Simulation summary

## Sc3Ga3Al2N8 in P-4, neutral Ga-on-Sc antisite (site 2 of 2), 32-atom cell
sX-LDA results
theoretical largest energy gap near the Fermi level: 3.783 eV
theoretical HOMO-LUMO energy gap ΔE_HL: 3.783 eV

## K₂Ag₂TiS₄ in C222, neutral O at an interstitial site, simulation box of 36 atoms
DFT-r2SCAN results
theoretical largest energy gap near the Fermi level: 1.819 eV
theoretical HOMO-LUMO energy gap ΔE_HL: 1.819 eV

## ScIn₂Ga₃N₆ in P3m1
EV93 results
theoretical largest energy gap near the Fermi level: 0.878 eV
theoretical HOMO-LUMO energy gap ΔE_HL: 0.878 eV

## stishovite (silicon dioxide)
DD-r2SCANH results
theoretical largest energy gap near the Fermi level: 9.676 eV
theoretical HOMO-LUMO energy gap ΔE_HL: 9.676 eV
experimental value: optical gap 8.75 eV (single crystal, 290 K, optical absorption threshold)

## lanthanum orthoantimonate in C2/c, Bi atom occupying a La lattice site, 1 of 8 replaced
optB86b-vdW results
theoretical largest energy gap near the Fermi level: 2.573 eV
theoretical HOMO-LUMO energy gap ΔE_HL: 2.573 eV

## Mg2Cd5STe6 in Cm
DFT-HSE06 results
theoretical largest energy gap near the Fermi level: 1.744 eV
theoretical HOMO-LUMO energy gap ΔE_HL: 1.744 eV

## Pb3O4 in Pbam, Mg substituting for Pb (site 1 of 2), 1 in 12
DFT-HSE06 results
theoretical largest energy gap near the Fermi level: 1.308 eV
theoretical HOMO-LUMO energy gap ΔE_HL: 0.000 eV
experimental value: undoped Pb3O4 (red lead, P42/mbc): band gap 2.14 eV

## scheelite calcium tungsten oxide, Zr atom occupying a Ca lattice site, doped with 25% zirconium
DD-r2SCANH results
remark: doubtful: the moment doesn't fit the electron count, so bands are partly filled on this k-mesh
theoretical largest energy gap near the Fermi level: 2.941 eV
theoretical HOMO-LUMO energy gap ΔE_HL: 0.000 eV
total spin moment m_s of the cell: 1.5 Bohr magnetons
highest spin magnetic moment among all atomic sites: 0.780 Bohr magnetons

## ZnTiSiO₅ in Cc, Sb atom occupying a Si lattice site, 1 of 4 replaced
DFT-HSE06 results
theoretical largest energy gap near the Fermi level: 2.217 eV
theoretical HOMO-LUMO energy gap ΔE_HL: 1.579 eV
total spin moment m_s of the cell: 1 Bohr magnetons
highest spin magnetic moment among all atomic sites: 0.153 Bohr magnetons

## Sr₃TiO₅ in I4/mcm, Na atom occupying a Sr lattice site (10-fold site), 1 of 12 replaced
BLYP results
theoretical largest energy gap near the Fermi level: 3.516 eV
theoretical HOMO-LUMO energy gap ΔE_HL: 0.000 eV

## PdTl₂F₆ in Fm-3m, In atom occupying a Tl lattice site, 1 of 8 replaced
DFT-r2SCAN results
theoretical largest energy gap near the Fermi level: 1.249 eV
theoretical HOMO-LUMO energy gap ΔE_HL: 1.249 eV

## ferrous dititanate in Cmcm, F atom occupying an O lattice site (next to 1 Fe and 3 Ti), 1 of 30 replaced
DFT-HSE06 results
remark: doubtful
theoretical largest energy gap near the Fermi level: 1.230 eV
theoretical HOMO-LUMO energy gap ΔE_HL: 0.641 eV
total spin moment m_s of the cell: 23 Bohr magnetons
highest spin magnetic moment among all atomic sites: 3.677 Bohr magnetons

## Ag3AsS4 in Pmn21
WC results
theoretical largest energy gap near the Fermi level: 0.821 eV
theoretical HOMO-LUMO energy gap ΔE_HL: 0.475 eV

## Na5PuO6 in C2/m, neutral O vacancy (site 1 of 2), 36-atom cell
DFT-HSE06 results
remark: doubtful
theoretical largest energy gap near the Fermi level: 1.330 eV

## ilmenite nickel titanium oxide, Cu atom occupying a Ni lattice site, doped with 12.5% copper
DFT-HSE06 results
remark: not the ground state; doubtful: the cells may be in different spin or electronic states, so their differences needn't come from the stated change
theoretical largest energy gap near the Fermi level: 2.926 eV
theoretical HOMO-LUMO energy gap ΔE_HL: 2.926 eV

## CuGa3As2Se2 in P-4m2
DFT-HSE06 results
theoretical largest energy gap near the Fermi level: 1.004 eV
theoretical HOMO-LUMO energy gap ΔE_HL: 1.004 eV

## indium(III) arsenide, neutral As vacancy defect, simulation box of 32 atoms
DFT-PBEsol results
remark: doubtful
theoretical largest energy gap near the Fermi level: 0.336 eV
experimental value: undoped InAs (cubic, F-43m): band gap 0.36 eV (300 K)

## MgCdZnSe₃ in Cm
HISS results
theoretical largest energy gap near the Fermi level: 2.807 eV
theoretical HOMO-LUMO energy gap ΔE_HL: 2.807 eV

## BaI₂O₆ in C2/c, N atom occupying an O lattice site (site 3 of 3), 1 of 24 replaced
DFT-r2SCAN results
remark: doubtful
theoretical largest energy gap near the Fermi level: 1.776 eV

## In2Ga2SnO8 in C2/m, neutral In-on-Ga antisite, 39-atom cell
TASK results
theoretical largest energy gap near the Fermi level: 3.237 eV
theoretical HOMO-LUMO energy gap ΔE_HL: 3.237 eV

## La₄NS₃Cl₃ in P6₃mc, P atom occupying a N lattice site, 1 of 4 replaced
DFT-HSE06 results
theoretical largest energy gap near the Fermi level: 3.238 eV
theoretical HOMO-LUMO energy gap ΔE_HL: 3.238 eV

## BaZnS2O8 in P-3, neutral S interstitial, 36-atom cell
DFT-HSE06 results
theoretical largest energy gap near the Fermi level: 5.005 eV
theoretical HOMO-LUMO energy gap ΔE_HL: 5.005 eV

## InGaN2 in Cc, Al substituting for In (site 1 of 2), 1 in 12
N12 results
theoretical largest energy gap near the Fermi level: 0.884 eV
theoretical HOMO-LUMO energy gap ΔE_HL: 0.884 eV
experimental value: In0.5Ga0.5N (alloy, wurtzite, P63mc): band gap 1.75 eV (film, 295 K, optical absorption)

## ordered YSc₁.₅In₁.₅N₄ in C2/m, Ge atom occupying a N lattice site (site 3 of 5), 1 of 16 replaced
DFT-HSE06 results
theoretical largest energy gap near the Fermi level: 0.494 eV
theoretical HOMO-LUMO energy gap ΔE_HL: 0.494 eV
total spin moment m_s of the cell: 1 Bohr magnetons
highest spin magnetic moment among all atomic sites: 0.339 Bohr magnetons